First-principles data

In the lab, ThO2 (Fm-3m) shows an electronic permittivity of 4.7 (295 K, infrared ellipsometry) and a refractive index of 2.2 (thorianite, at 589 nm). Within r²SCAN, cubic thorium(IV) oxide (ThO₂) in Fm-3m is found to have a high-frequency dielectric constant of 4.51, an ε_ionic of 16.1, a refractive index n of 2.12, an optical birefringence of 0.000, a reflectivity below the band gap of 0.129 and a high-frequency polarizability α∞ of 5.66 Å³ per formula unit.

Within HSE, BaNi(SeO4)2 in R-3 is found to have a high-frequency dielectric constant of 3.10, a refractive index n of 1.76, an optical birefringence of 0.052, a reflectivity below the band gap of 0.076 and a high-frequency polarizability α∞ of 16.1 Å³ per formula unit.

Y2BiFeO7 in Imma was studied in HSE, where its high-frequency dielectric constant equals 4.87, its refractive index n equals 2.21, its optical birefringence equals 0.179, its reflectivity below the band gap equals 0.142 and its high-frequency polarizability α∞ equals 18.9 Å³ per formula unit.

Within HSE, orthorhombic BaNdGaO₄ in P2₁2₁2₁ is found to have a high-frequency dielectric constant of 3.87, a refractive index n of 1.97, an optical birefringence of 0.014, a reflectivity below the band gap of 0.106 and a high-frequency polarizability α∞ of 12.1 Å³ per formula unit.

Within HSE, Na3DyCl6 in P21/c is found to have a high-frequency dielectric constant of 2.65, a refractive index n of 1.63, an optical birefringence of 0.008, a reflectivity below the band gap of 0.057 and a high-frequency polarizability α∞ of 20.6 Å³ per formula unit.

Within HSE, monoclinic NaErO₂ in C2/c is found to have a high-frequency dielectric constant of 3.27, a refractive index n of 1.81, an optical birefringence of 0.083, a reflectivity below the band gap of 0.083 and a high-frequency polarizability α∞ of 5.39 Å³ per formula unit.

tetragonal Mn₂FeF₆ in P4₂/mnm was studied in r²SCAN+U and HSE06, where its high-frequency dielectric constant equals 2.32, its ε_ionic equals 5.00, its refractive index n equals 1.52, its optical birefringence equals 0.021, its reflectivity below the band gap equals 0.043 and its high-frequency polarizability α∞ equals 8.45 Å³ per formula unit.

Within HSE, rhombohedral MgV(CO₃)₂ in R-3 is found to have a high-frequency dielectric constant of 2.95, a refractive index n of 1.72, an optical birefringence of 0.206, a reflectivity below the band gap of 0.070 and a high-frequency polarizability α∞ of 8.98 Å³ per formula unit.

monoclinic Ca₂TiO(PO₄)₂ in Cc was studied in HSE, where its high-frequency dielectric constant equals 3.30, its refractive index n equals 1.82, its optical birefringence equals 0.072, its reflectivity below the band gap equals 0.084 and its high-frequency polarizability α∞ equals 16.5 Å³ per formula unit.

Within r²SCAN, orthorhombic Mg₃Ti₂O₇ in Cmc2₁ is found to have a high-frequency dielectric constant of 4.68, an ε_ionic of 40.2, a refractive index n of 2.16, an optical birefringence of 0.067, a reflectivity below the band gap of 0.135 and a high-frequency polarizability α∞ of 15.9 Å³ per formula unit.

Li2O2 in C2/m was studied in r²SCAN, where its high-frequency dielectric constant equals 2.68, its ε_ionic equals 3.87, its refractive index n equals 1.64, its optical birefringence equals 0.280, its reflectivity below the band gap equals 0.058 and its high-frequency polarizability α∞ equals 3.01 Å³ per formula unit.

trigonal BaAgGaF₆ in P312 was studied in r²SCAN (remark: has imaginary modes), where its high-frequency dielectric constant equals 2.23, its refractive index n equals 1.49, its optical birefringence equals 0.031, its reflectivity below the band gap equals 0.039, its high-frequency polarizability α∞ equals 10.6 Å³ per formula unit and its ωLO,max equals 522 cm-1.

rhombohedral Cu₂MgCr₄S₈ in R-3m was studied in HSE, where its high-frequency dielectric constant equals 8.45, its refractive index n equals 2.91, its optical birefringence equals 0.007, its reflectivity below the band gap equals 0.238 and its high-frequency polarizability α∞ equals 42.9 Å³ per formula unit.

rhombohedral Ca₃FeRhO₆ in R-3c was studied in r²SCAN+U and HSE06, where its high-frequency dielectric constant equals 4.58, its ε_ionic equals 11.2, its refractive index n equals 2.14, its optical birefringence equals 0.376, its reflectivity below the band gap equals 0.132 and its high-frequency polarizability α∞ equals 16.9 Å³ per formula unit.

LaGaTeO6 in P-31c was studied in r²SCAN, where its high-frequency dielectric constant equals 3.66, its ε_ionic equals 10.7, its refractive index n equals 1.91, its optical birefringence equals 0.042, its reflectivity below the band gap equals 0.098 and its high-frequency polarizability α∞ equals 13.5 Å³ per formula unit.

monoclinic Ba₅Ta₂O₉(O₂) in C2/c was studied in HSE, where its high-frequency dielectric constant equals 3.72, its refractive index n equals 1.93, its optical birefringence equals 0.036, its reflectivity below the band gap equals 0.101 and its high-frequency polarizability α∞ equals 33.2 Å³ per formula unit.